First-principles data

With rev-vdW-DF2, we obtain for germanium disulfide (GeS₂) (space group P6₃/mmc, hexagonal) an E_form of 0.0 eV/atom. When GeS2 (P21/c) is measured, the formation enthalpy is -125 kJ/mol (at 298 K, by fluorine bomb calorimetry).